First-principles data

When ferroelectric LiTaO3 (space group R3c) (ion: Mn4+) is calculated with a hybrid's calculation of manganese's light (HSE06 ΔSCF on r2SCAN+U's structure, scaled to measurement), the Mn⁴⁺ R-line energy is 1.79 eV.